Calculated properties

At the r²SCAN+D3(BJ) level, Mo2S3Se in P21/m shows an average volume per atom of 19 A^3/atom.
At the r2SCAN level, WSiC2 in P63mc (-1.5% uniaxial strain along [11-20]) shows an average DOS within approximately ±0.2 eV of the Fermi level of 0.337 states/eV per atom.
According to optB88-vdW, ordered Hf₀.₅Ti₀.₅S₂ in P3̄m1 ((0001) plane strained biaxially by +2%) has a strain-induced change in total energy of 8.236 meV/atom and an average in-plane normal stress (+ tensile, − compressive) of 3.090 GPa.
At the BLYP level, In in Im-3m (-2% uniaxial strain along [111]) shows an average DOS within approximately ±0.2 eV of the Fermi level of 0.527 states/eV per atom, an average electron speed at the Fermi level of 12.06 10⁵ m/s, a strain-induced change in total energy of -0.449 meV/atom and a longitudinal stress in uniaxial tension (+) or compression (−) of 0.131 GPa.
According to r²SCAN0, ordered RuGe₀.₂₅Si₀.₇₅ in R3 ((112̄0) plane strained biaxially by +2.4%) (remark: doubtful: the step to a band edge, which was taken from another method's bands, may not hold here) has a theoretical minimum direct energy gap of 1.358 eV.
At the PBEsol level, AlN (uniaxial strain ∥ [11̄00]: +1%, transverse dimensions constant) shows a total (electronic + ionic) dielectric constant of 9. Experimentally, unstrained AlN (P63mc) has a static permittivity of 8.8 (at 10 GHz).
At the TPSS level, Cs₂FeCdGe₆N₆ in Fm3̄m shows a directionally averaged hole effective mass (harmonic mean) of 0.885 m₀.
According to PBEsol, ordered Cd₀.₅Zn₀.₅C₂N₂S₂ in I4̄ (-1.2% axial strain in the [001] direction) (remark: doubtful) has an electron band mass of 2.53 m₀.
According to Stillinger-Weber (force field), Zn3STe2 in Cm has an average volume per atom of 25 A^3/atom.
According to r2SCAN, FeSi-type RuSi has a theoretical minimum direct energy gap of 0.405 eV. In experiments on RuSi (P213), the band gap is 0.26 eV (electrical transport).
At the SevenNet-0 (machine-learned potential) level, PtNi₃Al₄ in Pm (+3% axial strain in the [010] direction) shows an average volume per atom of 13 A^3/atom.
According to PBEsol, wurtzite ZnTe has a lowest optical phonon frequency at Γ (imaginary shown as negative) of 39.58 1/cm.
According to PBE, Mn₆GaGe in P4/mmm has an average volume per atom of 12 A^3/atom.
At the LDA level, SnSiGe2 in Cm shows an average volume per atom of 24 A^3/atom.
According to PBE, an atomically thin sheet of AlBP₂ has an ionization energy of 5.3 eV.
At the PBE level, ZnZrCSe in P3m1 shows a theoretical electronic band gap of 0.6 eV.
According to PET-OMat-S (machine-learned potential), FeCoPt₃Ni₃ in Pmm2 has an average volume per atom of 13 A^3/atom.
According to PBEsol, PtNiGeSi in P21 (+1% biaxial strain in the (100) plane) has a distance from germanium to the furthest atom in its first coordination sphere of 2.936 Å and a strain perpendicular to the (100) plane of -1.300 %.
At the WC level, In3N2Sb in I-4m2 shows a formation energy per atom of 0.1 eV atom⁻¹.
According to SCAN, ordered Al₀.₇₅In₀.₂₅N in Pm3̄m (-1% axial strain in the [110] direction) has an electron band mass of 0.36 m₀.
According to PET-OMat-S (machine-learned potential), Al₂InGa₃N₆ in P31m has a lowest optical phonon frequency at Γ (imaginary shown as negative) of 134.3 1/cm.
According to PBEsol, EuIn2As2 in P63/mmc has a net spin moment of 1.4 μB per atom. Experimentally, it has a saturation moment per atom of 1.4 μB (hexagonal, single crystal, in a saturating field, 5 K, SQUID magnetisation).
At the PBE+D3(BJ) level, CdSnZn₂O₄ in Imm2 shows an average volume per atom of 16 A^3/atom.
According to HSE06, YScGaN₃ in P3m1 (+2% axial strain in the [112̄0] direction) has a theoretical electronic band gap of 1.9 eV.